First-principles data

Task: estimate the HSE06 hybrid DFT result for a neutral S-on-Se antisite (site 2 of 3) in Zn6S2Se3Te [Cm] (36-atom cell).
Answer: calculated largest energy gap near the Fermi level 2.087 eV and calculated HOMO-LUMO gap 2.087 eV

Task: estimate the HSE06+D3(BJ) result for ordered MoS₀.₆Se₁.₄ [No. 8].
Answer: calculated largest energy gap near the Fermi level 1.406 eV and calculated HOMO-LUMO gap 1.406 eV

Task: estimate the r2SCAN meta-GGA result for ordered Mg₀.₅Zn₀.₅O (100) [No. 33] (8.5 Å slab).
Answer: E_vac − E_VBM 5.7 eV

Task: estimate the r2SCAN meta-GGA result for N substituting for P in chalcopyrite CdGeP2 [I-42d] (1 in 16).
Answer: calculated largest energy gap near the Fermi level 0.912 eV and calculated HOMO-LUMO gap 0.912 eV
In the lab, undoped CdGeP2 (I-42d) shows a band gap of 1.8 eV.

Task: estimate the HISS result for Rb₂CaBr₄ (110) [No. 12] (8.2 Å slab).
Answer: conduction band minimum below the vacuum level 1.9 eV

Task: estimate the r2SCAN meta-GGA result for FeOsIn₆ [No. 31].
Answer: hole conductivity effective mass (directional harmonic mean) 0.923 m0, median ħω of optical transitions 2.581 eV and mixing energy relative to OsIn₃ and FeIn₃ in the P42/mnm structure 1.913 meV per atom

Task: estimate the rMS-RPBEl result for K4Ag3AuC8 [Fmmm] (remark: doubtful).
Answer: hole conductivity effective mass (directional harmonic mean) 0.960 m0

Q: What does MS1 give for RbK₂P (110) [No. 225] (8.4 Å slab)?
A: The E_vac − E_VBM is 2.5 eV.

Task: estimate the DFT (PBEsol) result for a neutral Sb vacancy (site 2 of 3) in La4Ni3Sb8 [Fmm2] (30-atom cell).
Answer: N(E) within ~0.4 eV of EF 0.566 states/eV per atom

Q: What does r2SCAN meta-GGA give for YFe₂BSi (100) [No. 107] (5.6 Å slab)?
A: The N(E) within ~0.2 eV of EF is 0.387 states/eV per atom and the largest atomic spin magnetic moment is 2.616 μ_B.

Task: estimate the DFT (PBEsol) result for UMnO₄ [No. 74].
Answer: a 6.591 Å, lattice constant b 6.883 Å and c-axis lattice parameter 6.483 Å
In experiments on it, a = 6.647, b = 6.984, c = 6.75 Å (diffraction, on the paper's own axes).

Q: What does HSE06 hybrid DFT give for L12 Pt3Ag [Pm-3m]?
A: The N(E) within ~0.4 eV of EF is 0.651 states/eV per atom.

Task: estimate the HSEsol result for a two-dimensional crystal of InClBr₂ [No. 5] (number of layers: 2).
Answer: calculated bandgap 4.2 eV

Q: What does r2SCAN meta-GGA give for a neutral Sb vacancy defect (v_Sb) (site 1 of 3) in In₇GaAs₅Sb₃ [No. 160] (cell size N_atoms = 48)?
A: The mean outward NN displacement Δr around the defect is -0.298 Å and the largest displacement of a host atom is 0.806 Å.

Task: estimate the DFT (PBEsol) result for Ga substituting for Cd (site 1 of 4) in Mg3Cd4S6Se [Cm] (1 in 8).
Answer: calculated largest energy gap near the Fermi level 1.568 eV and calculated HOMO-LUMO gap 0.000 eV

Task: estimate the r2SCAN meta-GGA result for LaPtGaN [No. 129].
Answer: N(E) within ~0.4 eV of EF 0.315 states/eV per atom

Q: What does r²SCAN+rVV10 give for PbSnO₃ (112̄0) [No. 148] (10.9 Å slab)?
A: The conduction band minimum below the vacuum level is 3.4 eV.

Task: estimate the MS-B86bl result for VCr (111) [No. 227] (16.6 Å slab) (remark: doubtful: it includes the strain energy of another functional's geometry).
Answer: E_surf 3.3 J m-2

Q: What does DD-RSH-CAM give for Ga₃AlNP₃ [No. 25]?
A: The calculated largest energy gap near the Fermi level is 1.572 eV and the calculated HOMO-LUMO gap is 1.572 eV.

Task: estimate the HSE06 hybrid DFT result for the (100) surface of Sc3SnO [P4/mbm] (12.3 Å film).
Answer: N(E) within ~0.2 eV of EF 0.547 states/eV per atom

Task: estimate the DFT (PBEsol) result for HfZrAg (110) [No. 123] (9.0 Å slab).
Answer: calculated bandgap 0.0 eV

Task: estimate the DFT (PBEsol) result for Tl₂ZrSe₃ (010) [No. 11] (6.0 Å slab).
Answer: conduction band minimum below the vacuum level 4.2 eV

Q: What does DFT (PBEsol) give for Ru₂ZnAl₃ (101) [No. 123] (5.8 Å slab)?
A: The E_surf is 2.6 J m-2.

Q: What does DFT (PBEsol) give for Ba₂CuP₂O₈ (001) [No. 12] (13.2 Å slab) (remark: not the ground state)?
A: The E_surf is 0.3 J m-2.

Task: estimate the HSE06 hybrid DFT result for Nb₃MoRu (001) [No. 63] (9.0 Å slab).
Answer: calculated bandgap 0.0 eV

Q: What does DFT (PBEsol) give for Sc₂MoMn (110) [No. 99] (8.5 Å slab)?
A: The E_vac − EF is 3.6 eV.

Task: estimate the DFT (PBEsol) result for Ba3Tb2O5Cl2 [I4/mmm].
Answer: a 4.401 Å and c-axis lattice parameter 24.70 Å
In experiments on it, a = 4.432, c = 24.765 Å (single crystal, 200 K, single-crystal X-ray diffraction).

Task: estimate the DSH result for rhombohedral perovskite LaAlO₃.
Answer: calculated bandgap 6.5 eV
Experiment gives LaAlO3 (R-3c) a band gap of 5.6 eV (perovskite).

Q: What does WC give for SrCuCrAs₂ (100) [No. 119] (6.0 Å slab) (remark: doubtful: it includes the strain energy of another functional's geometry)?
A: The E_surf is 1.2 J m-2.

Q: What does DFT (PBEsol) give for Ag₄SiGeS₆ [No. 8]?
A: The mean atomic volume is 21 Å³ per atom.

Q: What does mBEEF give for Gd2S3-type Sc₂O₃ (100) (5.6 Å slab)?
A: The conduction band minimum below the vacuum level is 3.1 eV.

Q: What does HSE06 hybrid DFT give for In₂AlAs₃ [No. 36]?
A: The calculated bandgap is 1.1 eV.